formula	space group	method	calculated E_g^dir [eV]	lab value
YTaO4	P-4m2, tetragonal	DFT-LDA	2.778	YTaO4 (C2/c): band gap 5.0 eV (transmittance)